DFT results

According to HSE06+D3, HfZr2SSe5 (Cm) has a density ρ of 5.729 g cm⁻³, a ⟨d_NN⟩ of 2.608 Å, a cell length a of 6.475 Å, a b lattice parameter of 11.22 Å, a lattice parameter c of 6.286 Å and a conventional unit cell angle β of 90.08 degrees. According to PET-MAD-S 1.6 (machine-learned potential), AgRbSe (P63/mmc) (remark: without LO-TO splitting) has a maximum zone-center phonon frequency (no LO-TO splitting) of 150 cm⁻¹. According to PBEsol, KTlF2 (R-3m) has a cell volume per atom of 19.7 Å3/atom. According to GFN1-xTB (tight binding), AlGa3N4 (R3m) (-0.8% [11-20] uniaxial strain) has a lowest optical phonon frequency at Γ (imaginary shown as negative) of 74.42 cm⁻¹. At the HSE06 level, ScLaLiNaTe4 (P2/m) shows a calculated E_g of 1.60 eV. According to LDA (VWN), GaAlCO (Pmm2) has a calculated E_g of 0.94 eV. According to vdW-DF, Ir2Co2Sb4TeSe3 (P1) has a conduction-band effective mass of 0.45 m₀. At the MACE-MPA-0 (machine-learned potential) level, wurtzite-stannite CdCu2SiS4 (P = 7.5 GPa) shows a cell volume per atom of 18.1 Å3/atom. As measured, CdCu2SiS4 (Pmn21) at ambient pressure has a volume of 19.24 Å³/atom (diffraction). According to DD-RSH-CAM, InCl (Cmcm) (+1.5% biaxial strain in the (001) plane, other dimensions held) has a calculated E_g of 2.16 eV. At the r²SCAN+SOC level, AlLa3S6 (P3m1) shows a formation energy per atom of -1.94 eV per atom. According to HSE06, VTa2Mo (P4/mmm) (remark: doubtful: it includes the strain energy of another functional's geometry) has a formation energy per atom of -0.08 eV per atom. According to r²SCAN0, chalcopyrite copper gallium disulfide has a calculated E_g of 3.11 eV. Experiment gives it a band gap of 2.43 eV (chalcopyrite). At the HSE06 level, YLa3O (Pm-3m) shows a formation energy per atom of -1.16 eV per atom. According to r2SCAN, SnAu (P21/m) has a room-temperature resistivity of 13.2 micro-ohm cm. In experiments on SnAu (P63/mmc), the resistivity is 8 μΩ cm (298 K). According to rigid-ion Morse (force field), C3S (P-43m) has a polycrystalline longitudinal sound velocity of 6.978 km/s, a speed of sound (shear waves, polycrystal) of 3.397 km/s and a θ_D from elastic constants of 471.9 K. At the PET-OMat-S (machine-learned potential) level, AgRh2Ge (P4/mmm) shows a bulk modulus B_0 of 172 GPa.